DFT results

Calculations on Pd9MgZn2 (P-3m1, #164) with PET-MAD-S 1.6 (machine-learned potential) yield a volume of 14.7 Å³/atom.

When AuSn (P63/mmc) is measured, the volume is 22.35 Å³/atom (diffraction). Calculations on delta-AuSn (P63/mmc) with HSE12 yield a volume of 22.9 Å³/atom.

With BEEF-vdW, we obtain for Ba2AgCu (R3m, #160) (biaxially strained by -3% in the (11-20) plane) a volume of 38.6 Å³/atom.

With PBEsol, we obtain for Mg3Ga2O6 (R3m, #160) a volume of 11.1 Å³/atom.

With HISS, we obtain for Sc2AuIn (P4/mmm) (at 2 GPa) a volume of 20.5 Å³/atom.

With HSE06, we obtain for PdAuIn2 (P-3m1, #164) (biaxially strained by +3% in the (0001) plane) a volume of 22.4 Å³/atom.

Calculations on ScAlN2 (P4/mmm) (at 6 GPa) with SCAN yield a volume of 9.8 Å³/atom.

With PBEsol, we obtain for Al5P2As3 (C2, #5) a volume of 21.8 Å³/atom.

With MS1, we obtain for CaSn2O5 (C2/c, #15) a volume of 14.4 Å³/atom.

With HSE06, we obtain for BaIn2Sb (P4mm, #99) a volume of 34.0 Å³/atom.

With HSE06, we obtain for AlInSe2 (Cm) a volume of 23.3 Å³/atom.

With optB88-vdW, we obtain for HfNbC (Fmmm, #69) a volume of 13.9 Å³/atom.